First-principles data

NaGa₄ (space group I4/mmm, tetragonal), ε_biax = -2.4% in the (001) plane
functional: DFT (PBEsol)
remark: doubtful
unit-cell parameter c: 11.37 angstrom
mean distance to the closest neighbouring atom: 2.667 angstrom
distance from sodium to the furthest atom in its first coordination sphere: 3.505 angstrom
expt.: unstrained NaGa4 (I4/mmm): a = 4.23, c = 11.272 Å (diffraction)

SbBN₂ (space group P6̄2m, hexagonal)
functional: rev-vdW-DF2
remark: doubtful
unit-cell parameter c: 5.730 angstrom

Mg₂Pb₃Se₅ (space group I4/mmm, tetragonal), uniaxial strain ε = -1.6% along [100]
functional: DFT (PBE)
unit-cell parameter c: 29.46 angstrom
mass density: 6.619 g cm⁻³
mean distance to the closest neighbouring atom: 2.798 angstrom
distance from magnesium to the closest atom in its first coordination shell: 2.642 angstrom
distance from magnesium to the furthest atom in its first coordination sphere: 3.014 angstrom
average lateral strain: 0.461 %

Ti3Mo3Co7 (space group R3m), +1.5% biaxial strain in the (11-20) plane
functional: DFT (PBEsol)
unit-cell parameter c: 25.41 angstrom
mass density: 8.614 g cm⁻³
mean distance to the closest neighbouring atom: 2.447 angstrom
distance from cobalt to the closest atom in its first coordination shell: 2.322 angstrom
distance from cobalt to the furthest atom in its first coordination sphere: 2.877 angstrom
ε_zz (z normal to the (112̄0) plane): -1.052 %

La₂O₃ (space group P3̄m1, trigonal), ε_biax = +1.2% in the (101̄0) plane
functional: DFT-LDA
unit-cell parameter c: 6.021 angstrom
mass density: 6.883 g cm⁻³
mean distance to the closest neighbouring atom: 2.394 angstrom
distance from oxygen to the closest atom in its first coordination shell: 2.336 angstrom
distance from oxygen to the furthest atom in its first coordination sphere: 2.713 angstrom
ε_zz (z normal to the (101̄0) plane): -1.289 %
expt.: unstrained La2O3 (D5_2 type, P-3m1): a = 3.94, c = 6.14 Å; unstrained La2O3 (P-3m1): density 6.5 g/cm³

alpha-SnO (space group P4/nmm), +3% biaxial strain in the (001) plane
functional: PBE+D3(BJ)
remark: doubtful
unit-cell parameter c: 4.640 angstrom
ε_zz (z normal to the (001) plane): -2.274 %
expt.: unstrained SnO (romarchite, P4/nmm): a = 3.79, c = 4.83 Å

InGaNAs (space group R3m), +2% biaxial strain in the (11-20) plane
functional: DFT-LDA
unit-cell parameter c: 19.96 angstrom
mass density: 6.160 g cm⁻³
mean distance to the closest neighbouring atom: 2.217 angstrom
distance from arsenic to the closest atom in its first coordination shell: 2.521 angstrom
distance from arsenic to the furthest atom in its first coordination sphere: 2.553 angstrom
ε_zz (z normal to the (112̄0) plane): -2.757 %

LuNbC2 (space group R-3m)
functional: DFT (PBEsol)
remark: doubtful
unit-cell parameter c: 16.27 angstrom

FeSb (space group P6₃/mmc, hexagonal), spin-restricted
functional: DFT (PBEsol)
remark: doubtful
unit-cell parameter c: 4.929 angstrom
expt.: FeSb (NiAs type, P63/mmc): a = 4.06, c = 5.13 Å (composition may deviate from nominal)

CuTe (space group P6₃mc, hexagonal)
functional: DFT (PBEsol)
remark: doubtful
unit-cell parameter c: 20.85 angstrom

InF₃ (space group R3̄c, rhombohedral), under an applied pressure of 10 GPa
functional: r2SCAN meta-GGA
remark: doubtful
unit-cell parameter c: 14.54 angstrom
expt.: InF3 (VF3 type, R-3c) at ambient pressure: a = 5.419, c = 14.43 Å

Hg₂Zn₂S₃Se (space group P3m1, trigonal)
functional: DFT (PBEsol)
remark: doubtful
unit-cell parameter c: 13.38 angstrom

RuNiAl₄ (space group R3̄m, rhombohedral), ε_biax = +2% in the (101̄0) plane
functional: DFT (PBEsol)
unit-cell parameter c: 20.50 angstrom
mass density: 4.629 g cm⁻³
mean distance to the closest neighbouring atom: 2.467 angstrom
distance from ruthenium to the closest atom in its first coordination shell: 2.488 angstrom
distance from ruthenium to the furthest atom in its first coordination sphere: 2.581 angstrom
ε_zz (z normal to the (101̄0) plane): -2.075 %

SnSiGe₂ (space group P4̄m2, tetragonal), ε_biax = +1.5% in the (100) plane
functional: DFT (PBE)
unit-cell parameter c: 6.022 angstrom
mass density: 4.623 g cm⁻³
mean distance to the closest neighbouring atom: 2.529 angstrom
distance from germanium to the closest atom in its first coordination shell: 2.480 angstrom
distance from germanium to the furthest atom in its first coordination sphere: 2.667 angstrom
ε_zz (z normal to the (100) plane): -0.729 %

ScFeGe (space group P-62m), +0.5% biaxial strain in the (10-10) plane
functional: DFT (PBE)
unit-cell parameter c: 3.988 angstrom
mass density: 5.955 g cm⁻³
mean distance to the closest neighbouring atom: 2.586 angstrom
distance from germanium to the closest atom in its first coordination shell: 2.469 angstrom
distance from germanium to the furthest atom in its first coordination sphere: 2.781 angstrom
ε_zz (z normal to the (101̄0) plane): -0.492 %
expt.: unstrained ScFeGe (P-62m): c = 3.895 Å

ScVAlC (space group P6̄m2, hexagonal), uniaxial strain ε = -3% along [112̄0]
functional: DFT (PBEsol)
unit-cell parameter c: 14.04 angstrom
mass density: 4.099 g cm⁻³
mean distance to the closest neighbouring atom: 2.260 angstrom
distance from vanadium to the closest atom in its first coordination shell: 2.002 angstrom
distance from vanadium to the furthest atom in its first coordination sphere: 2.040 angstrom
average lateral strain: 0.652 %

TiBiFe₂O₆ (space group R3, rhombohedral), ε_biax = -3% in the (112̄0) plane
functional: DFT (PBEsol)
unit-cell parameter c: 13.63 angstrom
mass density: 7.055 g cm⁻³
mean distance to the closest neighbouring atom: 1.973 angstrom
distance from titanium to the closest atom in its first coordination shell: 1.926 angstrom
distance from titanium to the furthest atom in its first coordination sphere: 2.056 angstrom
ε_zz (z normal to the (112̄0) plane): 3.143 %

LaNdH6 (space group R-3m), -2% uniaxial strain along [11-20]
functional: DFT (PBE)
unit-cell parameter c: 18.96 angstrom
mass density: 5.930 g cm⁻³
mean distance to the closest neighbouring atom: 2.334 angstrom
distance from hydrogen to the closest atom in its first coordination shell: 2.323 angstrom
distance from hydrogen to the furthest atom in its first coordination sphere: 2.767 angstrom
average lateral strain: 0.565 %

YSc₂In₂N₅ (space group R3m, rhombohedral), uniaxial strain ε = +1.5% along [112̄0]
functional: DFT (PBEsol)
unit-cell parameter c: 39.30 angstrom
mass density: 6.384 g cm⁻³
mean distance to the closest neighbouring atom: 2.276 angstrom
distance from scandium to the closest atom in its first coordination shell: 2.240 angstrom
distance from scandium to the furthest atom in its first coordination sphere: 2.323 angstrom
average lateral strain: -0.350 %

Co₃NiSi₄ (space group R3, rhombohedral), uniaxial strain ε = -1.5% along [11̄00]
functional: DFT (PBEsol)
unit-cell parameter c: 7.681 angstrom
mass density: 6.815 g cm⁻³
mean distance to the closest neighbouring atom: 2.297 angstrom
distance from silicon to the closest atom in its first coordination shell: 2.274 angstrom
distance from silicon to the furthest atom in its first coordination sphere: 2.759 angstrom
average lateral strain: 0.432 %

BiNbC2 (space group P63mc)
functional: PBE+D3(BJ)
remark: doubtful
unit-cell parameter c: 14.18 angstrom

MnZn₃ (space group P4/mmm, tetragonal), ε_biax = +2.25% in the (100) plane
functional: DFT (PBE)
unit-cell parameter c: 3.746 angstrom
mass density: 7.371 g cm⁻³
mean distance to the closest neighbouring atom: 2.671 angstrom
distance from zinc to the closest atom in its first coordination shell: 2.671 angstrom
distance from zinc to the furthest atom in its first coordination sphere: 2.749 angstrom
ε_zz (z normal to the (100) plane): -1.824 %

In₆WO₁₂ (space group R3̄, rhombohedral), uniaxial strain ε = +2% along [112̄0]
functional: r2SCAN meta-GGA
unit-cell parameter c: 8.929 angstrom
mass density: 7.457 g cm⁻³
mean distance to the closest neighbouring atom: 2.030 angstrom
distance from indium to the closest atom in its first coordination shell: 2.076 angstrom
distance from indium to the furthest atom in its first coordination sphere: 2.334 angstrom
average lateral strain: -0.663 %
expt.: unstrained In6WO12 (R-3): a = 9.494, c = 8.952 Å

KNiP₃O₉ (space group R3, rhombohedral), ε_biax = +1.5% in the (112̄0) plane
functional: DFT (PBE)
unit-cell parameter c: 7.192 angstrom
mass density: 2.551 g cm⁻³
mean distance to the closest neighbouring atom: 1.662 angstrom
distance from phosphorus to the closest atom in its first coordination shell: 1.501 angstrom
distance from phosphorus to the furthest atom in its first coordination sphere: 1.639 angstrom
ε_zz (z normal to the (112̄0) plane): -0.670 %
expt.: unstrained KNiP3O9 (R3): a = 10.09, c = 6.975 Å

Mg5Cd3S8 (space group P-4), +0.5% uniaxial strain along [100]
functional: DFT (PBEsol)
unit-cell parameter c: 11.42 angstrom
mass density: 3.180 g cm⁻³
mean distance to the closest neighbouring atom: 2.459 angstrom
distance from sulfur to the closest atom in its first coordination shell: 2.441 angstrom
distance from sulfur to the furthest atom in its first coordination sphere: 2.528 angstrom
average lateral strain: -0.210 %

Na2Si2O5 (space group P4/mmm), -1% biaxial strain in the (100) plane
functional: DFT (PBE)
unit-cell parameter c: 7.494 angstrom
mass density: 3.402 g cm⁻³
mean distance to the closest neighbouring atom: 1.882 angstrom
distance from oxygen to the closest atom in its first coordination shell: 1.692 angstrom
distance from oxygen to the furthest atom in its first coordination sphere: 1.765 angstrom
ε_zz (z normal to the (100) plane): 1.275 %
expt.: unstrained Na2Si2O5 (monoclinic, P21/c): density 2.6 g/cm³

rutile GeO₂ (space group P4₂/mnm, tetragonal), uniaxial strain ε = -2% along [100]
functional: DFT (PBEsol)
unit-cell parameter c: 2.895 angstrom
mass density: 6.187 g cm⁻³
mean distance to the closest neighbouring atom: 1.886 angstrom
distance from oxygen to the closest atom in its first coordination shell: 1.886 angstrom
distance from oxygen to the furthest atom in its first coordination sphere: 1.907 angstrom
average lateral strain: 0.665 %
expt.: unstrained GeO2 (rutile, P42/mnm): a = 4.395, c = 2.859 Å, density 6.2777 g/cm³ (298 K, X-ray density)

CsBa2AsCl2 (space group P-6m2), +1.5% uniaxial strain along [11-20]
functional: DFT (PBE)
unit-cell parameter c: 12.61 angstrom
mass density: 3.837 g cm⁻³
mean distance to the closest neighbouring atom: 3.378 angstrom
distance from cesium to the closest atom in its first coordination shell: 3.509 angstrom
distance from cesium to the furthest atom in its first coordination sphere: 3.511 angstrom
average lateral strain: -0.423 %

CaAgGaSb₂ (space group P3m1, trigonal), ε_biax = -1% in the (101̄0) plane
functional: DFT (PBEsol)
unit-cell parameter c: 7.287 angstrom
mass density: 5.899 g cm⁻³
mean distance to the closest neighbouring atom: 2.795 angstrom
distance from gallium to the closest atom in its first coordination shell: 2.677 angstrom
distance from gallium to the furthest atom in its first coordination sphere: 2.818 angstrom
ε_zz (z normal to the (101̄0) plane): 1.395 %

PbFCl-type NdOCl, uniaxial strain ε = +1.5% along [100]
functional: DFT (PBEsol)
unit-cell parameter c: 6.651 angstrom
mass density: 6.159 g cm⁻³
mean distance to the closest neighbouring atom: 2.541 angstrom
distance from chlorine to the closest atom in its first coordination shell: 3.042 angstrom
distance from chlorine to the furthest atom in its first coordination sphere: 4.016 angstrom
average lateral strain: -0.452 %
expt.: unstrained NdOCl (P4/nmm): a = 4.024, c = 6.774 Å (295 K, powder X-ray diffraction)

D022 NbPd₃, ε_biax = -2.4% in the (100) plane
functional: r2SCAN meta-GGA
unit-cell parameter c: 7.836 angstrom
mass density: 11.39 g cm⁻³
mean distance to the closest neighbouring atom: 2.728 angstrom
distance from palladium to the closest atom in its first coordination shell: 2.722 angstrom
distance from palladium to the furthest atom in its first coordination sphere: 2.818 angstrom
ε_zz (z normal to the (100) plane): 3.006 %
expt.: unstrained NbPd3 (I4/mmm): a = 3.87, c = 7.96 Å (diffraction)

Ba₂Mn₂OSe₂F₂ (space group I4/mmm, tetragonal), spin-restricted
functional: DFT (PBEsol)
remark: doubtful
unit-cell parameter c: 19.19 angstrom
expt.: Ba2Mn2OSe2F2 (I4/mmm): a = 4.276, c = 19.592 Å (powder, 295 K, X-ray Rietveld refinement)